compound, space group, system, experimental value, method, remark, result
Mg3Cd3SeTe5, P3m1, sheared by +1.5% between the [11-20] and [1-100] axes, -, PBEsol+D3(BJ), -, computed min. direct gap 0.999 eV
wurtzite InP, P6_3mc, -, "InP (F-43m): shear modulus 33 GPa; InP (zincblende, F-43m): Young's modulus 92 GPa (single crystal, 300 K, any direction within (111) plane, derived from measured elastic constants, ultrasound velocity)", PBE, -, Hill shear modulus 31.33 GPa; Hill-averaged Young's modulus 80.07 GPa; C11 105.4 GPa; C12 42.65 GPa; C13 30.93 GPa
cubic AlAs, -, -1% biaxial strain parallel to (001), unstrained AlAs (F-43m): volume 22.67 Å³/atom (diffraction), WC, -, volume per atom 23 A^3/atom
InScN2, P4/mmm, -, -, LDA, -, formation energy from the elements -1.1 eV per atom
MoB2, P6_3/mmc, -, -, LDA, -, electronic DOS in a window of about ±0.4 eV centered on the Fermi energy 0.291 states/eV per atom
Si5C3Ge2, I-4m2, -1.6% biaxial strain parallel to (001), -, SevenNet-l3i5 (machine-learned potential), doubtful: it relaxed to a cell whose proportions differ from the given one's by over 8%, strain-induced change in total energy 2.478 meV per atom; average in-plane stress (tensile positive) -1.730 GPa
GaAlAsSb, P3m1, "-1.5% biaxial strain in (0001), no Poisson relaxation", -, PBE, -, min. optical phonon freq. at Γ (imag. as negative) 45.94 cm-1
Hf3ZrN4, C2/m, C2/m order with 46% unlike pairs, -, PET-OMAD-S (machine-learned potential), -, "E − E(C2/m order, 42% unlike pairs) 3.391 meV per atom"
Ni, Fm-3m, -, Debye temperature 450 K (low-temperature value), PBEsol, -, Debye temperature derived from elastic moduli 519.1 K
Fe2VSi2, Pbcm, -, -, PBE, -, volume per atom 12 A^3/atom
BaCaF2Br2, R3m, -, -, PBEsol0, -, computed min. direct gap 6.652 eV
TiSiC2, P6_3mc, -2% biaxial strain parallel to (0001), -, HSE06, -, computed min. direct gap 1.583 eV
YSbO4, I41/amd, -, -, SCAN, doubtful: it includes the strain energy of another functional's geometry, formation energy from the elements -2.5 eV per atom
CoNi2Al3, P4/mmm, +2% biaxial strain in the (001) plane, -, EAM (force field), -, volume per atom 12 A^3/atom
LiCd, Pm-3m, at p = 1 GPa, -, r2SCAN, -, volume per atom 17 A^3/atom
CoAgSi2, Pmn2_1, -, -, revTPSS, -, electronic DOS in a window of about ±0.2 eV centered on the Fermi energy 0.435 states/eV per atom
BiSbS3, R3m, -, -, PBE+D4, -, formation energy from the elements -0.4 eV per atom
CsSnI2Br perovskite, P4/mmm, -, -, r2SCAN, -, formation energy from the elements -1.3 eV per atom
Ba2CeSnO6, P4/mmm, -, -, PBEsol, -, D_calc 6.669 g/cm^3; average nearest-neighbor distance ⟨dNN⟩ 2.278 Å; a-axis length 6.033 Å; unit-cell parameter c 4.306 Å; mean Sn-site bond distance (CN = 6) 2.089 Å
Zn7S5Se2, I-4m2, sheared by +1.12% between the [001] and [100] axes, -, PBEsol+D3, -, computed min. direct gap 1.992 eV
CsKGe2Br6, Pm, -3% [100] uniaxial strain, -, PBEsol, -, conduction-band effective mass 0.50 m_e
KRbSeBr6, P4/nmm, -, -, PBE, doubtful, hole effective mass (harmonic mean over directions) 1.235 m_e
Ge2SSe, -, "sheet, +4% uniaxial strain along a shortest lattice vector, other dimensions held", -, HSE06, -, computed energy band gap 1.7 eV
La2MoO6, R-3, -, "La2MoO6 (I-42m): band gap 3.65 eV (powder, absorption edge from reflection spectrum)", HSE06, -, computed energy band gap 3.7 eV